Benchmark for BaMg(CO3)2 (R-3m)

Formation energy. Calculations give -2.408 eV/atom with LAK, -2.152 eV/atom with DFT-PBE, -2.253 eV/atom with DFT-PBEsol, -2.376 eV/atom with r²SCAN+rVV10, -2.328 eV/atom with DFT-r2SCAN, -2.299 eV/atom with PBEsol+D3(BJ), -2.329 eV/atom with MACE-MPA-0 (machine-learned potential) and -2.238 eV/atom with DFT-HSE06. Measurements give -2351 kJ/mol, or -2.437 eV/atom (formation enthalpy, powder, 298.15 K, temperature dependence of the solubility product).

Lattice constant c. Calculations give 16.87 Å with DFT-PBE, 16.5 Å with DFT-r2SCAN and 16.44 Å with DFT-PBEsol. In the lab it is 16.77 Å (diffraction) and 16.752 Å (X-ray diffraction).

Volume. Calculations give 12 Å³/atom with DFT-PBEsol, 12.68 Å³/atom with SevenNet-l3i5 (machine-learned potential), 12.26 Å³/atom with DFT-HSE06, 12.13 Å³/atom with DFT-r2SCAN, 11.86 Å³/atom with PBEsol+D3(BJ), 12.08 Å³/atom with PET-OMAD-S (machine-learned potential), 12.56 Å³/atom with DFT-PBE, 12.77 Å³/atom with MACE-MPA-0 (machine-learned potential), 11.98 Å³/atom with PET-MAD-S 1.6+D3(BJ) (machine-learned potential), 11.93 Å³/atom with r²SCAN+rVV10 and 12.21 Å³/atom with LAK. Experiment gives 12.21 Å³/atom (diffraction).

Lattice constant a. Calculations give 5.079 Å with DFT-PBE, 5.038 Å with DFT-r2SCAN and 5.029 Å with DFT-PBEsol. Measurements give 5.022 Å (X-ray diffraction).